DFT results

GGA-PBEsol predicts that TaWNb2C4 [P3m1] has a volume of 11.0 Å³ per atom. PBE0 predicts that LaGaSe2 [#4] has a volume of 25.1 Å³ per atom. rVV10 gives Ga6Se5S [P3m1] (at 1.5 GPa) a volume of 24.0 Å³ per atom. GFN1-xTB (tight binding) gives ordered Ge0.75Sn0.25 [#166] a volume of 26.3 Å³ per atom. r2SCAN+rVV10 gives ordered WTe1.5Se0.5 [#8] a volume of 24.5 Å³ per atom. PET-MAD-S 1.6 (machine-learned potential) predicts that InGaP2 [Pmc21] has a volume of 22.9 Å³ per atom. DFT-LDA gives Pb2MgSnTe4 [#160] (+1% equibiaxial strain in (11-20)) a volume of 30.6 Å³ per atom. r2SCAN-L predicts that Nb2Al [I4/mmm] has a volume of 17.4 Å³ per atom. Experiment gives SeOF2 (Pca21) at ambient pressure a volume of 16.44 Å³/atom (diffraction). PET-OMat-S+D3(BJ) (machine-learned potential) gives SeOF2 [#11] (at a pressure of 4 GPa) a volume of 13.6 Å³ per atom. PET-OMAD-S (machine-learned potential) gives Cs2AgAuTiS4 [#21] a volume of 26.4 Å³ per atom. PET-OMat-S (machine-learned potential) gives ZrSn2C3 [#44] a volume of 16.6 Å³ per atom. HSE predicts that YVOSe2 [C2/m] (at 10 GPa) has a volume of 16.4 Å³ per atom. r²SCAN predicts that MgBeHg2S4 [#121] has a volume of 21.7 Å³ per atom. GGA-PBEsol gives Pd3S2 [#155] a volume of 16.6 Å³ per atom. r²SCAN predicts that NbFe4Au [#216] has a volume of 13.5 Å³ per atom. r²SCAN gives Al6WO12 [R-3] a volume of 9.0 Å³ per atom.